## BiNbO4 (space group Cmmm)
r2SCAN+rVV10 results
remark: doubtful: it includes the strain energy of another functional's geometry
ΔE_f: -2.22 eV/atom

## ordered Mg0.5Zn0.5S0.625Se0.375 (space group R3m)
DFT (PBEsol) results
unit-cell parameter a: 3.953 Å
lattice constant c: 78.22 Å
density: 3.558 g cm⁻³
mean nearest-neighbour (NN) spacing: 2.391 Å
shortest bond length from S to its first coordination sphere: 2.317 Å
first-shell S bond distance (max.): 2.449 Å

## Sr2GaAl2Ge (space group Pmm2), +1.5% biaxial strain in the (100) plane, other dimensions held
DFT (PBE) results
electronic DOS in a window of about ±0.2 eV centered on the Fermi energy: 0.351 states/eV per atom

## ScMn2AlC (space group P4/mmm), ↑↓↑↓ spin stacking of (100) planes
DFT (LDA) results
remark: doubtful: it includes the strain energy of another functional's geometry
energy referenced to the solution from a ferromagnetic initial guess: 42.15 meV per Mn atom

## LuScTa2Se8 (space group Cm), -1.5% biaxial strain in the (010) plane
MACE-MPA-0+D3(BJ) (machine-learned potential) results
strain energy per atom: 1.867 meV per atom
half-trace of the in-plane stress tensor (compression negative): -0.866 GPa

## NbRu2Mo (space group P4mm)
DFT (PBEsol) results
lowest Γ-point phonon frequency excluding acoustic modes (imaginary reported as negative): 112.8 cm⁻¹

## HfSnS4 (space group P-3m1), pressure: 0.5 GPa
PBE+D3(BJ) results
ε_s: 22.3

## HfCoPt6 (space group P4/mmm)
DFT (r2SCAN) results
remark: doubtful: it includes the strain energy of another functional's geometry
ΔE_f: -0.62 eV/atom

## Lu5Sn3 (space group P63/mcm)
DFT (PBEsol) results
volume: 25.4 A^3/atom

## NaLi3H8N4 (space group C2), at 3 GPa
DFT (PBEsol) results
volume: 7.8 A^3/atom

## ordered In0.5Ga0.5AlO3 (space group R3)
DFT (PBEsol) results
remark: without LO-TO splitting
maximum zone-center phonon frequency (no LO-TO splitting): 684 cm⁻¹

## ordered GeS0.25Se1.75, freestanding sheet
DFT (PBE) results
remark: doubtful
electronic DOS in a window of about ±0.2 eV centered on the Fermi energy: 0.204 states/eV per atom

## WSe2, sheet, +1% biaxial strain in its plane
WC results
m_h* (harmonic average over directions): 0.411 m0

## Pb2SO5 (space group C2/m), (001) biaxial strain, ε = +2%
DFT (r2SCAN) results
unit-cell parameter a: 14.06 Å
b lattice parameter: 5.814 Å
lattice constant c: 7.053 Å
density: 6.802 g cm⁻³
mean nearest-neighbour (NN) spacing: 1.792 Å
shortest bond length from S to its first coordination sphere: 1.480 Å
lab value: Pb2SO5 (C2/m): a = 13.769, b = 5.698, c = 7.079 Å (X-ray diffraction, on the paper's own axes); unstrained Pb2SO5 (lanarkite, C2/m): density = 6.92 g/cm³ (single crystal, flotation)

## ordered Sn1.5Ge2.5C (space group Imm2), (001) biaxial strain, ε = +3%
MACE-MPA-0 (machine-learned potential) results
strain energy per atom: 7.874 meV per atom
half-trace of the in-plane stress tensor (compression negative): 1.984 GPa

## TaTi2VSi4 (space group Pmm2), pressure: 16 GPa
DFT (PBE) results
electronic DOS in a window of about ±0.2 eV centered on the Fermi energy: 0.551 states/eV per atom